DFT results

Ge$_{17}$Se$_{2}$ (P$\bar{3}$m1) by r2SCAN+rVV10 => ΔH$_{f}$ 0.0 eV per atom
YNbO$_{4}$ (I4$_{1}$/amd) by r2SCAN => ΔH$_{f}$ -3.3 eV per atom
Ti$_{3}$BO (Cmcm) by r2SCAN => ΔH$_{f}$ -1.5 eV per atom
V$_{2}$O$_{5}$ (P4$_{2}$/mbc) by HSE06 => ΔH$_{f}$ -2.4 eV per atom; vs measured: V2O5 (Pmmn): formation enthalpy -370.6 kcal/mol (298.15 K)
K$_{4}$Ti$_{9}$Sb$_{6}$Te$_{6}$ (Pm) by r2SCAN+rVV10 => ΔH$_{f}$ -0.7 eV per atom
L12 ErPt$_{3}$ by r2SCAN => ΔH$_{f}$ -1.2 eV per atom; vs measured: formation enthalpy -374.4 kJ/mol (powder, direct synthesis calorimetry)
TiMo$_{2}$Au (P4/mmm) by r2SCAN => ΔH$_{f}$ -0.2 eV per atom
Sc$_{12}$AlSe$_{16}$ (I$\bar{4}$3m) by r2SCAN => ΔH$_{f}$ -1.9 eV per atom